Calculations on orthorhombic Cd2ZnTe3 (space group Imm2, No. 44) (ε_[001] = +0.75%, uniaxial) with PBEsol yield a unit cell dimension a of 4.462 Å, a cell parameter along the b axis of 13.42 Å, a c of 6.411 Å, a density ρ of 5.823 g/cm³, a mean NN distance of 2.691 Å and a shortest Zn–X distance (X in the first shell) of 2.628 Å.
With PET-OMat-S (machine-learned potential), we obtain for trigonal ZrTa5C6 (space group P-3m1, No. 164) a cell volume per atom of 11.5 A^3/atom.
With PBEsol, we obtain for trigonal Ga5InP6 (space group P3m1, No. 156) a heat of formation of -0.35 eV per atom.
Calculations on trigonal SnSi5C6 (space group P3m1, No. 156) (+2.25% biaxial strain parallel to (0001), zero out-of-plane strain) with GFN1-xTB (tight binding) yield a me* of 0.81 m0.
With r2SCAN, we obtain for MgSc2Ga2 (space group P4/mbm) (+1% biaxial strain in the (001) plane) a unit cell dimension a of 7.261 Å, a c of 3.796 Å, a density ρ of 4.210 g/cm³, a mean NN distance of 2.711 Å, a shortest Ga–X distance (X in the first shell) of 2.528 Å and a distance from Ga to its farthest first-shell neighbor of 2.904 Å. In the lab, unstrained MgSc2Ga2 (P4/mbm) shows a = 7.158, c = 3.917 Å (293 K, diffraction).
With PBE, we obtain for monoclinic NbW3O8 (space group Cm, No. 8) a density of states N(E) averaged over approximately EF ± 0.4 eV of 0.305 states/eV per atom.
Calculations on rhombohedral PbHgSeTe (space group R3m, No. 160) (under 1.5 GPa pressure) with PET-OMAD-S (machine-learned potential) yield a cell volume per atom of 26.9 A^3/atom.
Calculations on orthorhombic NbW (space group Cmme, No. 67) with PBEsol yield a density of states N(E) averaged over approximately EF ± 0.2 eV of 0.623 states/eV per atom.
With CHGNet 0.3.0+D3(BJ) (machine-learned potential), we obtain for hexagonal K10N3I (space group P-6m2, No. 187) (ε_[0001] = +2.4%, uniaxial) a cell volume per atom of 35.6 A^3/atom.
Calculations on cassiterite (tin dioxide) (+3% uniaxial deformation along [001], cell otherwise fixed) with SevenNet-0 (machine-learned potential) (remark: without LO-TO splitting) yield a highest-frequency Γ mode without LO–TO splitting of 666 cm^-1. When unstrained SnO2 (rutile, P42/mnm) is measured, the highest zone-centre phonon is 779.2 cm⁻¹ (powder, Raman).
Calculations on Fe2Ga (space group Cmmm) with PBE yield a density of states N(E) averaged over approximately EF ± 0.4 eV of 0.673 states/eV per atom and a maximum spin magnetic moment on a single atom of 2.211 μB.
With PET-OMAD-S (machine-learned potential), we obtain for trigonal In3Al2BN6 (space group P3m1, No. 156) a lowest q = 0 optical phonon frequency ν_opt (minus sign if imaginary) of -156.9 cm^-1.